Simulation summary

1. rhombohedral ordered Si₀.₅Ge₀.₅ (space group R3m, rhombohedral), -0.5% isotropic strain within the (0001) plane: GFN1-xTB (tight binding) (remark: without LO-TO splitting) highest zone-center phonon 418 cm⁻¹; vs experiment: Si0.5Ge0.5 (diamond-type random alloy, Fd-3m): highest zone-centre phonon 490 cm⁻¹ (film, 300 K, Raman scattering)
2. orthorhombic PTaO₄ (space group Cmmm, orthorhombic): GGA-PBEsol (remark: doubtful: it relaxed to a cell whose proportions differ from the given one's by over 8%) volume 9.6 Å³ per atom